PET-OMat-S (machine-learned potential) gives ScGa3O6 (Cm) (+2.4% biaxial strain in the (001) plane, other dimensions held) an E(ε) − E(0) of 5.991 meV atom⁻¹ and an avg. in-plane stress (+ = tension) of 2.306 GPa.
SevenNet-l3i5 (machine-learned potential) predicts that SnZnO2 (P-4m2) has a volume per atom of 16 Å^3/atom.
HSE06@PBE predicts that Cd4HgS2Te3 (Cm) (-1% biaxial strain in the (100) plane) has a calculated minimum direct energy gap of 0.751 eV.
PBE+D3(BJ) predicts that wurtzite gallium nitride (P6$_3$mc) ((0001)-plane biaxial strain: +1.5%, cell clamped out of plane) has an electron band mass of 0.14 mₑ. In the lab, unstrained GaN (wurtzite, P63mc) shows an electron mass of 0.2 m_e.
DFT (PBEsol) gives Ni$_5$CuAl$_6$ (Cmmm) ([001], [100] shear strain component = +3.6%) a density of electronic states g(E) within roughly 0.4 eV on either side of the Fermi level of 0.344 states/eV per atom, an E(ε) − E(0) of 5.949 meV atom⁻¹ and a shear stress σ$_s$ of 4.421 GPa.
DFT (PBE) predicts that ceria (P4$_2$/mnm) (remark: doubtful: it includes the strain energy of another functional's geometry) has an energy relative to anatase of -4.92 meV atom⁻¹.
DFT (PBE) predicts that cobalt(II) iodide (C2/m) has a calculated bandgap energy of 0.0 eV.
PBEsol+D3(BJ) predicts that indium monotelluride (P6$_3$/mmc) (-3.6% isotropic strain within the (0001) plane) (remark: without LO-TO splitting) has a highest phonon wavenumber at q = 0 (without LO–TO splitting) of 221 1/cm.